{"compound": "Sn3Ge3As8", "space_group": "R3, rhombohedral", "system": "-3% [0001] uniaxial strain, lateral dimensions fixed", "method": "PBE", "lowest zone-center optical phonon frequency (negative if imaginary) [cm^-1]": 31.85}
{"compound": "Hg3K2Ge2S8", "space_group": "C2, monoclinic", "observed": "volume 25.76 Å³/atom (293 K, diffraction)", "method": "CHGNet 0.3.0 (machine-learned potential)", "average volume per atom [Å³ per atom]": 28.0}